Simulation summary

At the r²SCAN level, Mg1 Si2 Y2 (P4/mbm) shows a bulk elastic modulus of 81 GPa.
According to PBEsol+DMFT at 600 K, paramagnetic, Ac2 Ni1 O4 (I4/mmm) (double counting: following, kelvin: 600) has a DMFT gap in the paramagnetic phase of 1.5 eV, a largest long-lived local moment along one axis in paramagnetic DMFT of 1.8 μB and a maximum DMFT instantaneous local moment √⟨m_z²⟩ of 1.90 μB.
At the r2SCAN+rVV10 level, Hf1 Ni2 S4 (C2/m) shows a mass per unit volume of 5.82 g/cm³ and a cohesive energy of 5.11 eV per atom.
At the r²SCAN level, NiAs-type vanadium monophosphide (P6₃/mmc) shows a formation energy per atom of -0.92 eV per atom. Experiment gives it a formation enthalpy of -255.2 kJ/mol (298 K, relative to red phosphorus).
According to r²SCAN, Ce2 O6 U1 (P3̄m1) has a net spin moment of 0.22 μB per atom.
According to r2SCANh, lead manganite (PbMnO₃) (P4mm) has a mean atomic volume of 12.0 Å3/atom.
At the HSE level, Ca2 Cd1 O6 Te1 (P2₁/c) shows a calculated energy gap of 3.77 eV. When it is measured, the band gap is 3.9 eV (powder, diffuse reflectance).
At the r²SCAN level, Te1 Zr3 (I4̄) shows a mean atomic volume of 23.0 Å3/atom.
According to HSE, Ag1 H2 Li1 O2 (C2/m) has a net spin moment of 0.00 μB per atom.
According to r2SCAN+U, O6 Ra2 Re1 Ti1 (P3̄m1) has a formation energy per atom of -2.80 eV per atom.
At the HSE level, Ga1 O3 Sc1 (P6₃/mmc) shows a net spin moment of 0.00 μB per atom.
At the GGA-PBE level, Nb1 Pd1 Si1 (Pnma) shows a mean atomic volume of 15.3 Å3/atom.